Simulation summary

cubic Cs<sub>2</sub>LaCl<sub>6</sub> [Fm-3m]
functional: r2SCAN+U
theoretical energy gap: 0.00 eV

cubic Ba<sub>2</sub>TbVO<sub>6</sub> [Fm-3m]
functional: hybrid DFT (HSE06)
remark: 4f levels left out
theoretical energy gap: 2.84 eV

orthorhombic Ca<sub>2</sub>RuH<sub>4</sub> [Cmcm]
functional: r2SCANh
theoretical energy gap: 1.26 eV

monoclinic CuSnF<sub>8</sub> [C2/m]
functional: optB86b-vdW
theoretical energy gap: 0.00 eV

cubic RbAsF<sub>6</sub> [Fm-3m]
functional: hybrid DFT (HSE06)
theoretical energy gap: 8.44 eV

rhombohedral Zr<sub>2</sub>RuPtSb<sub>2</sub> [R3m]
functional: hybrid DFT (HSE06)
theoretical energy gap: 1.81 eV

hexagonal LaZn<sub>3</sub>P<sub>3</sub> [P6<sub>3</sub>/mmc]
functional: hybrid DFT (HSE06)
theoretical energy gap: 0.64 eV
expt.: band gap = 0.4 eV (hexagonal ScAl3C3-type, powder, UV-Vis diffuse reflectance)

orthorhombic LiCaN [Pnma]
functional: hybrid DFT (HSE06)
theoretical energy gap: 2.44 eV

triclinic Hf<sub>2</sub>NbO<sub>6</sub>Br [P1]
functional: hybrid DFT (HSE06)
theoretical energy gap: 2.12 eV

tetragonal KCu<sub>4</sub>S<sub>3</sub> [P4/mmm]
functional: HSEsol
theoretical energy gap: 0.00 eV
expt.: band gap = 0 eV (metallic, no gap)

LiGaSi2N4 [Pc]
functional: hybrid DFT (HSE06)
theoretical energy gap: 5.33 eV

rhombohedral Na<sub>3</sub>LaBr<sub>6</sub> [R-3]
functional: hybrid DFT (HSE06)
theoretical energy gap: 5.62 eV

cubic Zr<sub>3</sub>Pt [Pm-3n]
functional: DFT (r2SCAN)
theoretical energy gap: 0.00 eV

Ba2Sr2Nb2O9 [P63/m]
functional: r2SCANh
theoretical energy gap: 4.98 eV

rhombohedral Rb<sub>3</sub>Au<sub>3</sub>As<sub>2</sub> [R-3m]
functional: DFT (r2SCAN)
theoretical energy gap: 1.48 eV

tetragonal Mg<sub>3</sub>Ir<sub>5</sub>B<sub>2</sub> [P4/mbm]
functional: DFT (PBE)
theoretical energy gap: 0.00 eV

cubic Rb<sub>6</sub>AuO<sub>2</sub>I [Fm-3m]
functional: hybrid DFT (HSE06)
theoretical energy gap: 1.70 eV

orthorhombic CsScO<sub>2</sub> [Cmce]
functional: DFT (r2SCAN)
theoretical energy gap: 4.03 eV

hexagonal LiSrAs [P6<sub>3</sub>/mmc], start: HSE06
functional: GW (G₀W₀@HSE06)
theoretical energy gap: 2.43 eV

triclinic Hg<sub>7</sub>Ga<sub>11</sub>Ge<sub>7</sub>P<sub>25</sub> [P1]
functional: hybrid DFT (HSE06)
theoretical energy gap: 1.55 eV

α-AgSbS<sub>2</sub> [C2/c]
functional: hybrid DFT (HSE06)
theoretical energy gap: 2.11 eV
expt.: band gap = 1.7 eV (miargyrite)

Hf3Ti2Si3 [P63/mcm]
functional: DFT (r2SCAN)
theoretical energy gap: 0.00 eV

tetragonal Pt<sub>2</sub>AuCd<sub>3</sub> [P4/mmm]
functional: DFT (r2SCAN)
theoretical energy gap: 0.00 eV

orthorhombic MgFeGe<sub>2</sub> [Cmcm]
functional: DFT (r2SCAN)
theoretical energy gap: 0.00 eV